DFT results

At the PBE level, ilmenite-type magnesium metagermanate shows a shear modulus (Hill average) of 92.20 GPa, a Young's modulus (Hill average) of 232.9 GPa, an elastic constant C11 of 333.9 GPa, an elastic constant C12 of 127.5 GPa and an elastic constant C13 of 73.14 GPa. According to PBEsol, tetragonal VTaO₅ in I4mm has a formation energy of -2.4 eV per atom. At the LDA level, zinc-blende GaP in F-43m shows a static dielectric constant of 12. When GaP (F-43m) is measured, the static permittivity is 11.1 (cubic). At the LDA level, rhombohedral ReTaS₂Se₂ in R3m (remark: doubtful: it includes the strain energy of another functional's geometry) shows a formation energy of -0.7 eV per atom. At the PET-OMAD-S (machine-learned potential) level, NiAs-type NiBi in P63/mmc (+1% uniaxial strain along [0001]) shows a volume of 19 Å³ per atom. According to PBE, FePO4 in Cmcm has a longest distance from O to its first shell of neighbours of 1.572 Å. According to PBE, a sheet of GeS (+0.75% uniaxial strain along a shortest lattice vector) has a lowest optical phonon at the zone centre (negative if imaginary) of 86.00 cm⁻¹. According to PBEsol, monoclinic SnHfZn₄O₈ in P2/m has a calculated smallest direct gap of 1.478 eV. At the PET-MAD-S 1.6 (machine-learned potential) level, monoclinic MoZrTi₂C₄ in P2/m shows a volume of 11 Å³ per atom. According to PBE, wurtzite AlN in P63mc has a formation energy of -1.4 eV per atom. Measurements on it find a formation enthalpy of -318 kJ/mol (hexagonal, 298 K). At the PBE level, cubic aluminium arsenide (remark: without LO-TO splitting) shows a highest zone-center phonon of 346 cm⁻¹. In experiments on AlAs (F-43m), the highest zone-centre phonon is 363 cm⁻¹ (zinc blende, Raman). According to PBEsol, WS3 in P6/mmm has a volume of 27 Å³ per atom. According to PBE, orthorhombic ditantalum pentoxide in Pmm2 has a calculated band gap of 2.0 eV. In the lab, Ta2O5 (phase not stated) shows a band gap of 4.0 eV (approximate). At the PBE level, HfSiC2 in R3m (remark: doubtful) shows an electron effective mass of 0.45 electron masses. At the r²SCAN level, rhombohedral SnSi₆C₇ in R3m (biaxially strained by -1% in the (0001) plane) shows a hole mass (harmonic mean over directions) of 0.601 m_e, an energy relative to the unstrained cell of 3.997 meV/atom and a mean in-plane stress, positive in tension of -5.750 GPa. According to PBEsol, trigonal Ga₂InAs₃ in P3m1 has a formation energy of -0.3 eV per atom. At the SCAN level, cubic Cu₃Pt in Pm3̄m (remark: doubtful) shows a mean Fermi velocity of 5.949 10⁵ m/s. According to PBEsol, rhombohedral ZrHgH₆ in R3̄m has a density of 7.529 g/cm³, a lattice constant a of 3.212 Å, a lattice constant c of 22.05 Å and a mean distance from the Hg site to its 8 nearest neighbours of 2.518 Å. According to PBEsol, trigonal ordered Mg₀.₅Zn₀.₅O in P3m1 (at p = 10 GPa) has a lattice constant a of 3.209 Å, a lattice constant c of 14.89 Å, a density of 4.565 g/cm³, a mean distance to the nearest neighbour of 1.928 Å and a mean distance from the Mg site to its 4 nearest neighbours of 1.928 Å. According to PBEsol, orthorhombic Al₄Cu in Ccce has a longest distance from Al to its first shell of neighbours of 3.011 Å. According to HSE06@PBE, tetragonal GaSrLiP₂ in I4̄m2 has a calculated smallest direct gap of 1.554 eV. At the PET-MAD-S 1.6 (machine-learned potential) level, tetragonal GePb₃ in P4̄m2 shows a bulk modulus of 37 GPa. At the PBE level, tetragonal NbScSrBaO₆ in P4/nmm (-3.6% uniaxial deformation along [110], cell otherwise fixed) shows a uniaxial stress, positive in tension of -12.79 GPa. At the PET-OMat-S (machine-learned potential) level, trigonal MoTiN in P3m1 shows an elastic constant C44 of 70.51 GPa, a Poisson's ratio (Hill average) of 0.300, a longitudinal speed of sound in a polycrystal of 7.129 km/s, a transverse speed of sound in a polycrystal of 3.808 km/s and an elastic Debye temperature of 548.6 K.